* hexagonal V₂Si (P6₃/mmc): PBEsol volume 13 Å³ per atom
* akimotoite (MgSiO₃), under uniaxial strain of -1% in the [0001] direction: PET-OMat-S (machine-learned potential) volume 9 Å³ per atom [measured: unstrained MgSiO3 (R-3): volume = 8.75 Å³/atom (diffraction)]
* hexagonal Na₆PBi (P-6m2): PET-MAD-S 1.6 (machine-learned potential) volume 27 Å³ per atom
* tetragonal MnBaSb₂ (I4/mmm), +1.2% equibiaxial strain in (001): MACE-MPA-0 (machine-learned potential) (remark: not the ground state) volume 31 Å³ per atom [measured: unstrained MnBaSb2 (I4/mmm): volume = 31.22 Å³/atom (diffraction)]
* cubic Zr₃PbO₄F₆ (Fm-3m), +0.75% equibiaxial strain in (001): CHGNet 0.3.0 (machine-learned potential) volume 12 Å³ per atom
* hexagonal Na₃P: LDA volume 22 Å³ per atom [measured: volume = 23.32 Å³/atom (165 K, diffraction)]
* monoclinic Ga₂InScO₆ (Cm): PBEsol volume 12 Å³ per atom
* monoclinic Nb₂Ta₃N₅ (Cm): MACE-MPA-0 (machine-learned potential) volume 11 Å³ per atom